Computed values

According to PBEsol, AuSn5Sb4 in I4/mmm has a N(E) within ~0.4 eV of E_F of 0.494 states/eV per atom.
At the r²SCAN+rVV10 level, substitutional As on the Se site (As_Se) (site 2 of 4) in Mo2CrS2Se4 in P3m1 (1/16 substitution) shows a lattice parameter a of 3.293 Å, a unit-cell edge length c of 19.32 Å and an average bond length at the dopant site (3 nearest neighbors) of 2.513 Å.
According to BEEF-vdW, the Ta2Nb2CrN5 (1 1 0) surface in I4mm (film thickness 6.5 Å) (remark: not the ground state; doubtful: the cell's symmetry or starting geometry may have kept it from a lower structure) has an E_vac − E_F of 3.27 eV.
According to MS-PBEl, MnAu5Cu in P4/mmm (remark: doubtful) has a degree of spin polarisation around E_F of -6.92 %.
At the PBEsol level, the (010) surface of LaNiO3 in C2/c (8.2 Å film) shows an E_vac − E_F of 5.51 eV.
According to r²SCAN+rVV10, the La5CoAu2 (1 0 0) surface in Pbam (film thickness 9.0 Å) has a surface energy σ of 0.84 J/m^2.
According to r2SCAN, a neutral vacant O site (Vac_O) (site 2 of 4) in BaLaFeBiO6 in Cm (30-atom cell, chemical potentials of the pure elements) has a ΔE_f of 1.81 eV.
According to LDA, SrMoF6 in R-3 has a degree of spin polarisation around E_F of 99.66 % and a maximum site-projected spin moment of 1.632 μ_B.
According to HSE06, the Fr5AuBr4 (1 0 0) surface in I4/mmm (film thickness 7.8 Å) has an IP of 4.35 eV.
According to r2SCAN, the Fe5Ga (1 0 0) surface in C2/m (film thickness 10.4 Å) has an average nearest-neighbor distance of 2.412 Å, a slab thickness d between the centres of the outermost atoms of 9.170 Å and a smallest interatomic separation of 2.293 Å.
According to PBEsol, a film with its surfaces parallel to the (110) planes of Ti3WRu2 (approximately 9 Å thick, with Pt on the outermost Ru sites) has a N(E) within ~0.2 eV of E_F of 1.019 states/eV per atom.
According to PBEsol, HgTlCl in P4/nmm has a volume of 28.1 Å³/atom.
At the r²SCAN+D3(BJ) level, a neutral S vacancy in ZrSSe in P2/m (24-atom cell) shows a mean radial displacement of the defect's first coordination shell (positive outward) of 0.370 Å and a largest host-atom relaxation distance of 0.376 Å.
At the PBEsol level, Hf4PtAu7Al4 in F-43m (distant pair) shows a N(E) within ~0.4 eV of E_F of 0.309 states/eV per atom.
At the PBEsol+DMFT level, the Ni2Si (0 1 0) surface in Pmmn (film thickness 3.8 Å) shows a maximum PM-phase persistent d-shell moment of 0.169 μ_B, a maximum instantaneous local moment of a d shell of 0.985 μ_B and a quasi-particle mass in units of the bare band mass of 1.475.
According to LDA, a neutral Sn-on-Se antisite (Sn_Se) (site 1 of 2) in Sn5GeSe6 in C2/m (simulation box of 36 atoms) (remark: doubtful) has a net spin magnetic moment per cell of 0.000 μ_B.
According to PBEsol, the (110) surface of HfTa4C5 in I4/m (10.0 Å film) has a theoretical band gap of 0.00 eV.
According to r2SCAN, the neutral Ti self-interstitial (Ti_i) in Lu2TiO5 in P21/m (simulation box of 32 atoms) has a maximum site-projected spin moment of 0.386 μ_B.
At the PBEsol level, the neutral K self-interstitial (K_i) in KCdSbCl6 in P312 (simulation box of 27 atoms) (remark: doubtful: two programs disagree under PBEsol) shows a net spin magnetic moment per cell of 1 μ_B and a maximum site-projected spin moment of 0.446 μ_B.
At the PET-OMat-S (machine-learned potential) level, the TiTaNiAu (1 1 0) surface in P4mm (film thickness 4.5 Å) shows a surface energy σ of 1.87 J/m^2.
At the PET-OMat-S (machine-learned potential) level, a neutral vacant Au site (Vac_Au) (site 2 of 2) in MnAu2 in Pnma (supercell size: 24 atoms, chemical potential limit: Au-rich) shows a ΔE_f of 0.99 eV.
At the PBEsol level, Mg2Zn3S5 in I-4m2 shows a volume of 20.5 Å³/atom.
At the SevenNet-0 (machine-learned potential) level, MgZr3Ir2NiAlGa in Pm shows a B_0 of 120 GPa.
According to HSE06, a neutral vacant P site (Vac_P) in ordered GaP0.5As0.5 in P21/m (32-atom cell, chemical potentials of the pure elements) (remark: doubtful: it includes the strain energy of another functional's geometry) has a ΔE_f of 2.53 eV.
At the PBEsol level, TlInF3 in I4/mmm shows a volume of 18.5 Å³/atom.
At the PET-OMat-S (machine-learned potential) level, ZrTi3Co4Ge4 in Cm shows a Voigt–Reuss–Hill shear modulus of 58.59 GPa, a modulus of elasticity (Hill average) of 154.1 GPa, a frequency of the highest optical mode at Γ in the computed cell of 282.7 cm^-1, a formation energy referenced to the P63mc phases of TiCoGe and ZrCoGe of 8.207 meV/atom, a Voigt-Reuss-Hill Poisson ratio ν_VRH of 0.315 and a longitudinal sound speed in the polycrystalline material of 5.487 km/s.
At the HSE06 level, a film with its surfaces parallel to the (010) planes of Ir2MnTe6 (around 8 Å in thickness, indices relative to the ordered structure's axes) shows a theoretical band gap of 0.00 eV.
According to rMS-RPBEl, the CaLaPdAu (1 1 0) surface in F-43m (film thickness 7.6 Å) has a theoretical band gap of 0.00 eV.
At the HSE06 level, Al substituting for Ni in AuNiBi in F-43m (1 in 8) (remark: doubtful: it includes the strain energy of another functional's geometry) shows a ΔE_sub of -0.13 eV.
At the r2SCAN level, Pt5Al3 in Pbam shows a lattice parameter a of 5.426 Å, a b of 10.79 Å and a unit-cell edge length c of 3.970 Å. In the lab, it shows a = 5.417, b = 10.704, c = 3.956 Å (Ge3Rh5 type, powder XRD with LaB6 standard, on the paper's own axes).
At the r²SCAN+D4+SOC level, Rb3K2CuAs2 in R-3m shows an effective mass of electrons of 0.23 m_e.
According to SevenNet-l3i5 (machine-learned potential), a neutral Ni-on-Co antisite (Ni_Co) in NbCo4Ni in F-43m (24-atom cell, chemical potentials of the pure elements) has a ΔE_f of -0.28 eV.